First-principles data

tetragonal lanthanum vanadate (I41/amd, tetragonal) was studied in HSEsol, where its enthalpy of formation equals -3.2 eV/atom. cubic strontium molybdate(IV) (Pm-3m, cubic) was studied in DFT (r2SCAN), where its enthalpy of formation equals -2.6 eV/atom. Experimentally, it has a formation enthalpy of -306 kcal/mol (298 K). the calcium copper nitride Ca5Cu2N4 (P4/ncc, tetragonal) was studied in r2SCAN+rVV10, where its enthalpy of formation equals -0.8 eV/atom. DyTiSbO6 (P312, trigonal) was studied in hybrid DFT (HSE06), where its enthalpy of formation equals -2.7 eV/atom. Within DFT (r2SCAN), Ti4Zn3Al (Pmmm) is found to have an enthalpy of formation of -0.3 eV/atom. Within DFT (r2SCAN), RhPtZn3Sn2 intermetallic (P63/mmc, hexagonal) is found to have an enthalpy of formation of -0.4 eV/atom. the palladium gold oxide PdAuO2 (C2/m, monoclinic) was studied in DFT (r2SCAN), where its enthalpy of formation equals -0.3 eV/atom. Within rev-vdW-DF2, Al2TeSe2 (Cc, monoclinic) is found to have an enthalpy of formation of -0.7 eV/atom. the zirconium platinum carbide Zr3PtC (Cmcm, orthorhombic) was studied in DFT (r2SCAN), where its enthalpy of formation equals -0.9 eV/atom. Within DFT (r2SCAN), ScNi4P2 (P42/mnm) is found to have an enthalpy of formation of -0.9 eV/atom. Within DFT (r2SCAN), RuRh8 (I4/mmm) is found to have an enthalpy of formation of 0.0 eV/atom. SrNb2O6 (Pnma) was studied in r2SCANh, where its enthalpy of formation equals -3.1 eV/atom. Ca5Ge2Bi (I4/mcm, tetragonal) was studied in DFT (r2SCAN), where its enthalpy of formation equals -0.9 eV/atom. Cu2TeS (P-4m2) was studied in r2SCAN+rVV10, where its enthalpy of formation equals -0.2 eV/atom. the niobium sulfide Nb2S (P4/nmm, tetragonal) was studied in DFT (r2SCAN), where its enthalpy of formation equals -0.8 eV/atom. Within r2SCAN+rVV10, CaMgZnP2 (P3m1) is found to have an enthalpy of formation of -1.0 eV/atom. Y3Al2 intermetallic (P42/mnm, tetragonal) was studied in DFT (r2SCAN), where its enthalpy of formation equals -0.4 eV/atom. Measurements on it find a formation enthalpy of -234.4 kJ/mol (Calvet calorimetry). Sr2Ir3Ga9 (C2/c) was studied in DFT (r2SCAN), where its enthalpy of formation equals -0.6 eV/atom. strontium gallate (P21/c, monoclinic) was studied in DFT (r2SCAN), where its enthalpy of formation equals -2.5 eV/atom. Within DFT (r2SCAN), the cesium lithium gallium oxide Cs2Li3GaO4 (Ibam, orthorhombic) is found to have an enthalpy of formation of -1.9 eV/atom. Within DFT (r2SCAN), lutetium arsenate (I41/a, tetragonal) is found to have an enthalpy of formation of -2.6 eV/atom. Sm2Ir2Cu intermetallic (Immm, orthorhombic) was studied in DFT (r2SCAN), where its enthalpy of formation equals -0.7 eV/atom. Pr2PdSi3 (P6/mmm) was studied in DFT (r2SCAN), where its enthalpy of formation equals -1.0 eV/atom. Within DFT (PBEsol), Ba5Au4 intermetallic (Cmce, orthorhombic) is found to have an enthalpy of formation of -0.6 eV/atom.